## Li2TaNbO6 (R-3), +2.4% uniaxial strain along [0001], other dimensions held
HSE06@PBE results
computed band gap: 4.81 eV

## BFN (Amm2, orthorhombic), +0.8% biaxial strain in the (001) plane
GGA-PBE results
magnetic moment: 0.43 μB per atom

## Ir3Te5Se (Cm), -1.6% biaxial strain in the (010) plane
PET-MAD-S 1.6 (machine-learned potential) results
volume: 23.1 Å³ per atom

## Cu2InGaO4 (P2/m)
GGA-PBE results
volume: 13.0 Å³ per atom

## Ti2NbVO8 (C2/m, monoclinic), at 3 GPa
GGA-PBE results
lattice constant a: 9.325 Å
lattice constant b: 5.941 Å
lattice constant c: 4.665 Å
density: 4.723 g/cm³
mean distance to the nearest neighbour: 1.973 Å
shortest distance from V to its first shell of neighbours: 1.983 Å

## Pd2Ni2SiGe3 (Pm), +1% biaxial strain in the (001) plane
GGA-PBEsol results
density of states within about 0.2 eV of the Fermi level: 0.316 states/eV per atom
energy relative to the unstrained cell: 1.568 meV/atom
mean in-plane stress, positive in tension: 1.863 GPa

## Li2CuN (P3m1, trigonal), +4.5% uniaxial strain along [11-20]
GGA-PBE results
density of states within about 0.2 eV of the Fermi level: 0.092 states/eV per atom
energy relative to the unstrained cell: 6.070 meV/atom
uniaxial stress, positive in tension: 3.642 GPa

## Sc2AlBN4 (Pm, monoclinic)
GGA-PBEsol results
remark: doubtful: the gap is so narrow that the bands may be inverted
hole mass (harmonic mean over directions): 1.970 m_e

## In2GaAl2Sb5 (R3m, rhombohedral)
PET-MAD-S 1.6 (machine-learned potential) results
formation energy: -0.23 eV per atom

## Pb2CuTeO6 (Fm-3m, cubic)
GGA-PBEsol results
volume: 12.5 Å³ per atom

## W2GeSi3 (Cm, monoclinic), +2% uniaxial strain along [001]
r2SCAN meta-GGA results
density of states within about 0.2 eV of the Fermi level: 0.094 states/eV per atom
energy relative to the unstrained cell: 6.331 meV/atom
uniaxial stress, positive in tension: 7.279 GPa

## Ge7Si (P3m1, trigonal)
PBE0 results
computed smallest direct gap: 1.218 eV

## ZrSi3C2Ge2 (P3m1, trigonal)
rev-vdW-DF2 results
density: 4.708 g/cm³
mean distance to the nearest neighbour: 2.174 Å
lattice constant a: 3.103 Å
lattice constant c: 29.17 Å
mean distance from the Zr site to its first shell of neighbours: 2.917 Å

## Re2Ag (Cmmm, orthorhombic)
GGA-PBE results
remark: without LO-TO splitting
highest zone-center phonon: 201 cm⁻¹

## TaWN2 (P-3m1, trigonal)
GGA-PBE results
density of states within about 0.4 eV of the Fermi level: 0.414 states/eV per atom

## InGaSe2, sheet, +1.6% uniaxial strain along a shortest lattice vector
HSE06@PBE results
computed band gap: 2.36 eV

## In2CS (R3m), -1% biaxial strain in the (0001) plane
PET-OMat-S (machine-learned potential) results
energy relative to the unstrained cell: 2.142 meV/atom
mean in-plane stress, positive in tension: -1.637 GPa

## K3NaCr2O8 (P-3m1), -3% uniaxial strain along [0001]
GGA-PBEsol results
computed band gap: 2.90 eV

## zinc-blende AlP (F-43m), +3% uniaxial strain along [001], other dimensions held
HSE06@PBE results
computed band gap: 2.25 eV
expt.: unstrained AlP (F-43m): band gap = 2.52 eV

## TiHf2Si6 (C222)
GGA-PBE results
volume: 15.5 Å³ per atom

## CdHgSe2 (P-4m2, tetragonal)
PET-OMAD-S (machine-learned potential) results
volume: 28.5 Å³ per atom

## rhombohedral BiFeO3 (R3c), +1% uniaxial strain along [0001]
MACE-MPA-0 (machine-learned potential) results
energy relative to the unstrained cell: 0.464 meV/atom
uniaxial stress, positive in tension: 1.152 GPa

## YLuSi2O7 (C2, monoclinic), +1.6% biaxial strain in the (001) plane
GGA-PBE results
electron effective mass: 0.50 electron masses

## Ti2CN (R-3m, rhombohedral)
GFN1-xTB (tight binding) results
volume: 9.5 Å³ per atom

## SnWTe4 (P-6m2, hexagonal)
DFT-LDA results
volume: 26.8 Å³ per atom

## double perovskite Sr2ZnTeO6 (I4/m, tetragonal)
GGA-PBE results
computed band gap: 1.63 eV
expt.: Sr2ZnTeO6 (C2/m): band gap = 4.14 eV (powder, 298 K, diffuse reflectance)

## Ag2In3 (C2/m, monoclinic), at 0.5 GPa
r2SCAN meta-GGA results
remark: doubtful: the k-mesh, or the interpolation on it, may be too coarse
density of states within about 0.2 eV of the Fermi level: 0.336 states/eV per atom

## Rb2AgTiF6 (Fm-3m, cubic)
SevenNet-l3i5 (machine-learned potential) results
formation energy: -2.75 eV per atom

## Ga5AlAs6 (Cm), +1.5% biaxial strain in the (001) plane, other dimensions held
HSE06@PBE results
remark: doubtful: a single step from semilocal orbitals may not be sound here
computed smallest direct gap: 0.702 eV

## TiTaNbN3 (Imm2, orthorhombic)
r2SCAN meta-GGA results
longest distance from Ti to its first shell of neighbours: 2.180 Å

## manganese diselenide (Pa-3, cubic), +3% biaxial strain in the (001) plane
DFT-LDA results
remark: not the ground state
magnetic moment: 0.36 μB per atom
expt.: MnSe2 (P-3m1): saturation moment per atom = 1.3 μB (monolayer, film, approximate, MBE-grown on GaSe-seeded GaAs)

## GeSi13 (R3m, rhombohedral)
optB88-vdW results
hole mass (harmonic mean over directions): 0.228 m_e